Simulation summary

LAK gives KBiS2 (R-3m) a calculated Eg of 2.10 eV. As measured, it has a band gap of 1.55 eV (powder, diffuse reflectance).
DFT-PBEsol gives a 2D slab of Sn3GeTe3SSe4 a calculated Eg of 0.00 eV.
vdW-DF-cx predicts that PtVSe2Te2 (Cm, no. 8) has a calculated Eg of 0.00 eV.
DFT (r2SCAN) gives the (111) surface of Au (Fm-3m) (7.2 Å film) a calculated Eg of 0.00 eV. Experimentally, bulk Au (Fm-3m) has a band gap of 0 eV (a metal, no gap).
DFT-PBE gives the (110) surface of ZnCl2 (I-42d) (10.3 Å film) a calculated Eg of 3.62 eV.
DFT-PBE gives a (111)-oriented film of CaF2 (approximately 13 Å thick, with Br on the outermost F sites) a calculated Eg of 4.31 eV.
WC gives a (10-10)-oriented film of InAg3 (approximately 8 Å thick, with Sn on the outermost In sites) a calculated Eg of 0.00 eV.
SCAN gives the (11-20) surface of AgCuAl3 (P3m1) (8.4 Å film) a calculated Eg of 0.00 eV.